First-principles data

Crystal, Space group, System, experimental value, Method, Remark, Result
Sr3CuAg2As3, "R32, rhombohedral", -, -, DFT-HSE06, -, density of states within about 0.4 eV of the Fermi level 0.091 states/eV per atom; shear modulus (Hill average) 32.79 GPa; Young's modulus (Hill average) 81.97 GPa; highest zone-centre vibration of the computed cell 212.4 cm⁻¹; energy of mixing from SrCuAs and SrAgAs in the P-6m2 structure -1.080 meV/atom; Poisson's ratio (Hill average) 0.250
LaYBi2, "R-3m, rhombohedral", "ε_biax = +1% in the (10-10) plane, all other strains zero", -, DFT-HSE06, -, "density of states within about 0.2 eV of the Fermi level 0.094 states/eV per atom; energy relative to the unstrained cell 2.662 meV/atom; mean in-plane stress, positive in tension 1.239 GPa"
Ti3NbSi2, Cmmm, -, -, SevenNet-l3i5 (machine-learned potential), -, volume 15.6 Å³ per atom
CSi3, "P3m1, trigonal", -, -, DFT-HSE06, -, formation energy 0.32 eV per atom
Sn3Si7, "I-4m2, tetragonal", "(001) biaxial strain, ε = -1.5%", -, DFT-r2SCAN, -, volume 23.6 Å³ per atom
Be2SnGeP4, "I-4, tetragonal", "ε_biax = -1.5% in the (001) plane, all other strains zero", -, DFT-r2SCAN, -, computed smallest direct gap 1.422 eV
VFe2Ni, "R-3m, rhombohedral", keeping the MnFe2Ni lattice, -, DFT-r2SCAN, doubtful, density of states within about 0.2 eV of the Fermi level 1.091 states/eV per atom; mean Fermi velocity 2.445 10⁵ m/s; spin polarisation near the Fermi level -46.93 %; largest spin moment on one atom 2.879 μB
Na3ClBr2, P-3m1, at 0.5 GPa, -, DFT-PBEsol, -, computed smallest direct gap 4.177 eV
In3Ga3PAs5, "Pmm2, orthorhombic", -, -, DFT-HSE06, -, computed smallest direct gap 0.740 eV; hole mass (harmonic mean over directions) 0.110 m_e
Nd2AuZnSi2, "P-6m2, hexagonal", -, -, DFT-PBEsol, -, volume 21.1 Å³ per atom
ScAl3N4, "P3m1, trigonal", -, -, DSH, -, computed smallest direct gap 5.028 eV
ScZrRh2, "Fm-3m, cubic", -, -, DFT-HSE06, without LO-TO splitting, highest zone-center phonon frequency 248 cm⁻¹
VCr3B2, "Fmm2, orthorhombic", +1.6% [001] uniaxial strain, -, DFT-r2SCAN, -, lowest optical phonon at the zone centre (negative if imaginary) -128.8 cm⁻¹
Ag2CdTiS2Se2, "Fmm2, orthorhombic", -, -, DFT-r2SCAN, -, formation energy -0.74 eV per atom
Au3VSe4, "P-43m, cubic", "(110) biaxial strain, ε = -0.75%", -, WC, -, computed band gap 0.51 eV
LaRhSn3, "I4mm, tetragonal", -, -, DFT-PBEsol, -, formation energy -0.70 eV per atom
MgCrF6, "R-3, rhombohedral", -, -, PET-OMat-S (machine-learned potential), without LO-TO splitting, highest zone-center phonon frequency 623 cm⁻¹
La2Y2Pt2O, I4/mmm, -, -, HISS, -, computed band gap 0.00 eV
Sn2Ge3SeTe4, Imm2, -, -, DFT-r2SCAN, without LO-TO splitting, highest zone-center phonon frequency 179 cm⁻¹
Al5PAsSb3, "Imm2, orthorhombic", under 2 GPa, -, DFT-r2SCAN, doubtful, static dielectric constant 10.9
K2Pb2S3, "C2/m, monoclinic", -, -, BEEF-vdW, -, volume 34.7 Å³ per atom
In4N2PSb, "P3m1, trigonal", "(0001) biaxial strain, ε = -2%", -, DFT-r2SCAN, -, lowest optical phonon at the zone centre (negative if imaginary) 24.89 cm⁻¹
ZnYGaSn, "Pmmm, orthorhombic", -, -, MACE-MPA-0 (machine-learned potential), without LO-TO splitting, highest zone-center phonon frequency 173 cm⁻¹
r-BN, -, "(0001) biaxial strain, ε = -1.5%", unstrained BN (F-43m): volume 5.91 Å³/atom (diffraction), r2SCAN+rVV10, -, volume 8.5 Å³ per atom